First-principles data

According to PBEsol, Sc$_2$GaN$_3$ in P-3m1 ([11-20] axis strained uniaxially by -0.8%) has a lattice constant a of 3.129 Å, a lattice constant c of 7.513 Å, a density of 5.287 g/cm³, a mean distance to the nearest neighbour of 2.174 Å, a shortest distance from N to its first shell of neighbours of 2.142 Å and a longest distance from N to its first shell of neighbours of 2.233 Å.
At the PBE level, Zr$_6$TaNi$_6$B$_8$ in P6/m shows a lattice constant a of 9.275 Å and a lattice constant c of 3.353 Å.
At the PBE+U level, Ba$_2$EuInP$_3$ in Pnma shows a lattice constant a of 14.02 Å, a lattice constant b of 4.399 Å and a lattice constant c of 13.93 Å.
At the PBEsol level, TiTaNbCo9 in P4mm (+3% biaxial strain in the (110) plane) shows a lattice constant a of 3.592 Å, a lattice constant c of 11.00 Å, a density of 9.982 g/cm³, a mean distance to the nearest neighbour of 2.480 Å, a shortest distance from Nb to its first shell of neighbours of 2.480 Å and a longest distance from Nb to its first shell of neighbours of 2.599 Å.
According to PBE, Al$_8$C$_3$Si$_3$ in Cm (-2% biaxial strain parallel to (001)) has a lattice constant a of 18.52 Å, a lattice constant b of 3.094 Å, a lattice constant c of 7.610 Å, a density of 2.573 g/cm³, a mean distance to the nearest neighbour of 2.136 Å and a shortest distance from C to its first shell of neighbours of 1.961 Å.
At the PBE+D3(BJ) level, MoSeTe in P-6m2 (+1% biaxial strain parallel to (0001)) shows a lattice constant a of 3.417 Å, a lattice constant c of 13.15 Å, a density of 7.554 g/cm³, a mean distance to the nearest neighbour of 2.631 Å, a shortest distance from Te to its first shell of neighbours of 2.704 Å and a longest distance from Te to its first shell of neighbours of 2.704 Å.
At the PBE level, CaV$_2$O$_6$ in C2/m shows a lattice constant a of 10.82 Å, a lattice constant b of 3.657 Å, a lattice constant c of 7.258 Å, a density of 2.800 g/cm³, a mean distance to the nearest neighbour of 1.791 Å and a β of the conventional cell of 100.7 °. Measurements on it find a = 10.063, b = 3.674, c = 7.04 Å (powder, synchrotron X-ray diffraction, on the paper's own axes).
According to rVV10, GaAsP2Se6 in R3 has a lattice constant a of 6.741 Å, a lattice constant c of 19.95 Å, a density of 4.317 g/cm³ and a mean distance to the nearest neighbour of 2.389 Å.
According to PBE+U, BaAgFeF6 in P-31c has a lattice constant a of 5.920 Å and a lattice constant c of 10.59 Å.
According to PBE, Na$_2$MnCl$_4$ in Pbam ([001] axis strained uniaxially by -3%) has a lattice constant a of 6.987 Å, a lattice constant b of 12.23 Å, a lattice constant c of 3.756 Å, a density of 2.511 g/cm³, a mean distance to the nearest neighbour of 2.617 Å and a shortest distance from Mn to its first shell of neighbours of 2.520 Å. Experimentally, Na2MnCl4 (Pbam) has a = 6.93, b = 11.86, c = 3.86 Å (diffraction, on the paper's own axes). Experimentally, unstrained Na2MnCl4 (Sr2PbO4 type, Pbam) has a density of 2.54 g/cm³ (single crystal, X-ray density).
At the PBE level, a free-standing 2D crystal of SbNbSe$_4$ shows a lattice constant a of 3.728 Å, a lattice constant b of 6.829 Å, a mean distance to the nearest neighbour of 2.637 Å, a height between the outermost atoms of 3.138 Å, a shortest distance from Nb to its first shell of neighbours of 2.586 Å and a longest distance from Nb to its first shell of neighbours of 2.640 Å.
According to PBE, SnWO$_5$ in I4mm has a lattice constant a of 5.342 Å, a lattice constant c of 9.378 Å, a density of 4.746 g/cm³ and a mean distance to the nearest neighbour of 1.872 Å.
At the r2SCAN level, TaW$_3$GeSi$_7$ in Cm shows a lattice constant a of 8.565 Å, a lattice constant b of 3.234 Å, a lattice constant c of 12.56 Å, a density of 9.995 g/cm³, a mean distance to the nearest neighbour of 2.617 Å and a β of the conventional cell of 106.9 °.
At the r2SCAN level, Ba$_2$CaWO$_6$ in I4/m shows a lattice constant a of 5.937 Å, a lattice constant c of 8.465 Å, a density of 6.619 g/cm³ and a mean distance to the nearest neighbour of 2.145 Å. As measured, it has a = 5.936, c = 8.393 Å (powder X-ray diffraction).
At the PBE level, Sr$_4$ScNbSe$_8$ in C2/m shows a lattice constant a of 16.50 Å, a lattice constant b of 5.113 Å, a lattice constant c of 10.23 Å, a density of 4.524 g/cm³, a mean distance to the nearest neighbour of 2.739 Å and a β of the conventional cell of 107.8 °.
According to PBEsol, Ni in Fm-3m has a lattice constant a of 3.461 Å, a density of 9.402 g/cm³, a mean distance to the nearest neighbour of 2.447 Å, a shortest distance from Ni to its first shell of neighbours of 2.447 Å and a longest distance from Ni to its first shell of neighbours of 2.447 Å. As measured, it has a = 3.52 Å and a density of 8.9 g/cm³ (cubic, 293 K).
According to PBE+D3(BJ), GePtS$_2$Se$_2$ in P3m1 (+3% biaxial strain parallel to (0001)) has a lattice constant a of 3.698 Å, a lattice constant c of 20.74 Å, a density of 6.623 g/cm³, a mean distance to the nearest neighbour of 2.498 Å, a shortest distance from Ge to its first shell of neighbours of 2.508 Å and a longest distance from Ge to its first shell of neighbours of 2.597 Å.
According to PBEsol, Sn$_3$Si$_3$C$_4$Ge$_2$ in Cm (+1% biaxial strain parallel to (001)) has a lattice constant a of 13.68 Å, a lattice constant b of 3.514 Å, a lattice constant c of 8.481 Å, a density of 5.391 g/cm³, a mean distance to the nearest neighbour of 2.056 Å and a shortest distance from Ge to its first shell of neighbours of 2.295 Å.
At the r2SCAN+D3(BJ) level, WMo$_3$S$_2$Se$_6$ in Cm (-3% biaxial strain parallel to (100)) shows a lattice constant a of 26.71 Å, a lattice constant b of 3.168 Å, a lattice constant c of 5.485 Å, a density of 7.370 g/cm³, a mean distance to the nearest neighbour of 2.445 Å and a shortest distance from S to its first shell of neighbours of 2.381 Å.
According to PBE, Sc$_2$PbZrO$_6$ in Pmn2$_1$ has a lattice constant a of 7.985 Å, a lattice constant b of 5.829 Å, a lattice constant c of 5.515 Å, a density of 6.266 g/cm³, a mean distance to the nearest neighbour of 2.134 Å and a shortest distance from O to its first shell of neighbours of 2.070 Å.
According to rev-vdW-DF2, Ti2TaMoSe8 in Pmm2 has a lattice constant a of 3.426 Å, a lattice constant b of 12.71 Å, a lattice constant c of 5.941 Å, a density of 6.447 g/cm³, a mean distance to the nearest neighbour of 2.566 Å and a shortest distance from Se to its first shell of neighbours of 2.561 Å.
At the PBE level, Ag$_2$Na$_2$Cl$_3$Br in Pmm2 (+2.4% biaxial strain parallel to (001)) shows a lattice constant a of 4.164 Å, a lattice constant b of 5.928 Å, a lattice constant c of 7.811 Å, a density of 3.858 g/cm³, a mean distance to the nearest neighbour of 2.810 Å and a shortest distance from Na to its first shell of neighbours of 2.787 Å.
At the PBE level, Ba2ZrTiO6 in P4mm (+1% biaxial strain in the (001) plane) shows a lattice constant a of 5.868 Å, a lattice constant c of 4.215 Å, a density of 5.832 g/cm³, a mean distance to the nearest neighbour of 2.167 Å, a shortest distance from O to its first shell of neighbours of 1.803 Å and a longest distance from O to its first shell of neighbours of 2.138 Å.
According to PBEsol, GeSiO$_4$ in I4$_1$md ([110] axis strained uniaxially by -0.5%) has a lattice constant a of 6.088 Å, a lattice constant c of 5.580 Å, a density of 5.290 g/cm³, a mean distance to the nearest neighbour of 1.791 Å, a shortest distance from Si to its first shell of neighbours of 1.767 Å and a longest distance from Si to its first shell of neighbours of 1.857 Å.